Simulation summary

crystal, space group, theory, volume per atom [Å³/atom], experiment
BiTe, P-3m1, r2SCAN+D4, 35.3, volume = 33.89 Å³/atom (diffraction)
Ni3GeH, Pm-3m, r2SCAN meta-GGA, 9.3, -